Simulation summary

compound, symmetry, case, method, volume [Å³ per atom], experiment
C16H6S6, "C2/c, #15", -, r2SCAN+D3(BJ), 12.6, "volume = 12.73 Å³/atom (160 K, diffraction)"
C2N2Se3, "Pnma, #62", at 1 GPa, r2SCAN+D3(BJ), 19.8, "C2N2Se3 (Pnma) at ambient pressure: volume = 21.32 Å³/atom (125 K, diffraction)"
Y3ScO6, "R-3, #148", +0.75% biaxial strain in the (10-10) plane, hybrid DFT (HSE06), 14.2, -
CuVO3, Im-3, +1.6% biaxial strain in the (111) plane, DFT (r2SCAN), 9.5, -
SnPt2Se6, C2/m, -, r2SCAN+rVV10, 23.6, -
Zn6SSe2Te3, Amm2, -, DFT-PBEsol, 24.5, -
Ta2Au, Fmmm, -, DFT (r2SCAN), 17.6, -
Cs2AuBi, "Cmcm, #63", -, DFT (r2SCAN), 44.7, -
ScV2B6, P6/mmm, P6/mmm order with 50% unlike pairs, OFR2, 8.4, -
TiRh2Al, "Fm-3m, #225", -, DFT-PBEsol, 13.8, -
Ta4MoIr3, "I4/mmm, #139", -, DFT-PBEsol, 16.0, -
Ru6Al5Pb, "Cmmm, #65", -, DFT (r2SCAN), 14.1, -
Ca2NiSi3, "P-62m, #189", -, PET-OMat-S (machine-learned potential), 19.8, -
Ni12AlP3, "P4/mmm, #123", at 3 GPa, HISS, 10.1, -
CaLaGa4, "F-43m, #216", -, DFT (LDA), 19.9, -
Ag2MgGeS4, "I-42m, #121", -, DFT-PBEsol, 18.5, -